* huntite-type gadolinium iron borate: r2SCAN0 calculated smallest valence-to-conduction band separation at the same k-point 5.28 eV
* AsCu4KS4 [P21], single point on the r2SCAN geometry: HSE06 hybrid DFT calculated smallest valence-to-conduction band separation at the same k-point 2.29 eV
* Bi2Ga4O9 [Pbam]: HSE06+D3 calculated smallest valence-to-conduction band separation at the same k-point 4.30 eV; vs experiment: band gap = 2.75 eV (powder)
* In4P6S18 [P21/c], at the r2SCAN+rVV10 geometry: r2SCAN0 calculated smallest valence-to-conduction band separation at the same k-point 3.58 eV
* ZrCl4 (zirconium tetrachloride) [P2/c]: GGA-PBEsol calculated smallest valence-to-conduction band separation at the same k-point 3.74 eV
* ClO8Pb2Se2V [P21]: GGA-PBEsol calculated smallest valence-to-conduction band separation at the same k-point 1.48 eV
* hexagonal LaBr3 [P63/m]: B3LYP calculated smallest valence-to-conduction band separation at the same k-point 4.96 eV; vs experiment: optical gap = 5.4 eV (10 K, synchrotron luminescence excitation spectra)
* defect chalcopyrite HgGa2S4 [I-4], on the r2SCAN structure: DD-RSH-CAM with spin-orbit coupling calculated smallest valence-to-conduction band separation at the same k-point 3.12 eV; vs experiment: smallest direct gap = 2.84 eV (thiogallate, 300 K, optical)
* LaSbS2Br2 [P21/c], on the r2SCAN+rVV10 structure: G0W0@r2SCAN, plus r2SCAN's shift by spin-orbit coupling calculated smallest valence-to-conduction band separation at the same k-point 3.52 eV
* orthoferrite SmFeO3 [Pnma]: B3LYP (remark: 4f levels left out) calculated smallest valence-to-conduction band separation at the same k-point 3.52 eV; vs experiment: optical gap = 2.06 eV
* AsNaSe2 [Pbca], at the r2SCAN+rVV10 geometry: r2SCANh calculated smallest valence-to-conduction band separation at the same k-point 1.73 eV; vs experiment: AsNaSe2 (Pc): band gap = 1.75 eV (powder, optical absorption edge)
* trigonal Te [P3121], on the r2SCAN+rVV10 structure: PBEsol-1/2 calculated smallest valence-to-conduction band separation at the same k-point 0.26 eV; vs experiment: band gap = 0.33 eV